Simulation summary

crystal & symmetry & case & method & result & lab value \\
\hline
Be2Mg3Se2Te3 & R3m & +2% biaxial strain in the (0001) plane, other dimensions held & B3LYP & theoretical band-gap energy 2.75 eV & - \\
Lu2SbO2 & I4/mmm & - & SevenNet-0 (machine-learned potential) & compression modulus 66 GPa & - \\
Cr6RuPd & Pm-3, cubic & - & GGA-PBEsol & formation energy from the elements 0.15 eV per atom & - \\
CoNiSn & P-62m & - & r2SCAN meta-GGA & volume 13.7 Å^3/atom & CoNiSn (P63/mmc): volume = 12.76 Å³/atom (diffraction) \\
ZrVO4 & P2/c & spins alternating (001) planes & GGA-PBEsol & total magnetic moment per atom 0.00 μB/atom & - \\
KCdCrBr6 & P312, trigonal & - & DFT-LDA & me* 4.32 mₑ & - \\
SnCuO2 & P21/m, monoclinic & - & GGA-PBEsol & formation energy from the elements -0.92 eV per atom & - \\
ordered Hf0.5Zr0.5Ag4 & C2/m, monoclinic & +3.6% uniaxial strain along [100] & r2SCAN meta-GGA & volume 18.2 Å^3/atom & - \\
CsMg2Cu2As3 & Pmmm & - & r2SCAN meta-GGA & first-shell Mg bond distance (max.) 2.946 Å & - \\
LaIn2BiSe4 & P2/m, monoclinic & +2.4% biaxial strain in the (010) plane & AM05 & E_onset (α = 10 μm⁻¹) 1.442 eV; R at 589 nm 48.41 %; index of refraction at 193 nm 0.742; k at 193 nm 1.591 & - \\
CdMg5S6 & P3m1, trigonal & - & PET-OMat-S (machine-learned potential) & stiffness matrix element C44 16.79 GPa; VRH Poisson's ratio 0.343; longitudinal wave speed cL in a polycrystal 5.665 km s⁻¹; aggregate shear-wave velocity VS 2.767 km s⁻¹; Debye temperature (elastic) 322.6 K & - \\
In3Ag2Co2Sb3 & P3m1 & -3.6% uniaxial strain along [1-100] & rev-vdW-DF2 & theoretical band-gap energy 0.00 eV & - \\